Simulation summary

HSE12s+SOC predicts that ZnHg3PbS5 (R3m) (in the unit cell of CdHg3ZnS5) has a calculated Eg of 1.13 eV. GW (G0W0@r2SCAN) gives Zn4Cd3Se7 (R3m) ((0001) plane strained biaxially by +2%) a calculated Eg of 1.65 eV. PBEsol predicts that zinc-blende MgSe (F-43m) ((111) plane strained biaxially by +2.4%, remaining dimensions unchanged) has a calculated Eg of 2.24 eV. In experiments on unstrained MgSe (zincblende, F-43m), the band gap is 4.0 eV. GAM predicts that Al2ZnAu3 (P4/mmm) (in the unit cell of Ni3ZnAl2) has a calculated Eg of 0.00 eV. HSE12s predicts that GeSi2C2Sn (P3m1) (+1.8% shear strain between [1-100] and [11-20]) has a calculated Eg of 0.00 eV. HSE06 gives InTlThF6 (P-6) a calculated Eg of 3.45 eV. evGW0@r2SCAN gives MgCdSSe (P-4m2) a calculated Eg of 3.22 eV. HSE06 gives KCs2At3 (P-3m1) a calculated Eg of 3.93 eV. LDA (VWN) predicts that L12 Ni3Mn (Pm-3m) (under uniaxial strain of +1% in the [110] direction) has a calculated Eg of 0.00 eV. As measured, unstrained Ni3Mn (ordered fcc, Pm-3m) has a band gap of 0 eV (metallic, no gap). DD-r2SCANH predicts that CaCN2 (C2/m) has a calculated Eg of 6.04 eV. PBEsol predicts that NbC (Cmcm) (in the unit cell of NbB) has a calculated Eg of 0.00 eV. When unstrained NbC (Fm-3m) is measured, the band gap is 0 eV (a metal, no gap). LDA predicts that Pt3Ge2 (Cmcm) has a calculated Eg of 0.00 eV. r2SCANh predicts that delafossite InAgO2 (R-3m) (under uniaxial strain of +1% in the [11-20] direction) has a calculated Eg of 1.46 eV. In the lab, unstrained InAgO2 (3-layer polytype, R-3m) shows a band gap of 2.05 eV (powder, diffuse reflectance). M06-2X gives Cu2Ba2STeSe (Cm) ((001) plane strained biaxially by +2%) a calculated Eg of 3.99 eV. r2SCAN predicts that Ga2Mg3O6 (R3m) ((0001) plane strained biaxially by -2.4%, remaining dimensions unchanged) has a calculated Eg of 3.70 eV. r2SCAN-L predicts that MnRhPtGa (F-43m) (on the lattice of MnRhPtAl) has a calculated Eg of 0.00 eV. rev-vdW-DF2 gives AlMo2Nb (Ama2) (in the unit cell of WMo2Al) a calculated Eg of 0.00 eV. revTPSS predicts that MoSi (P4/nmm) has a calculated Eg of 0.00 eV. evGW@r2SCAN predicts that YLaO3 (P-3m1) has a calculated Eg of 6.23 eV. HSE06 gives GeSiCSn (Cc) (at 5 GPa) a calculated Eg of 0.47 eV. HSE06 gives LiAsF6 (Fm-3m) (on the lattice of LiPF6) a calculated Eg of 8.44 eV. vdW-DF-cx gives TiCuP2 (P4/nmm) (in the unit cell of CuZrP2) a calculated Eg of 0.00 eV. PBEsol gives ZnHg2Pb2S5 (I-4m2) (in the unit cell of Cd2Hg2ZnS5) a calculated Eg of 0.58 eV. PBEsol gives Mo2Si3C5 (R3m) a calculated Eg of 0.00 eV.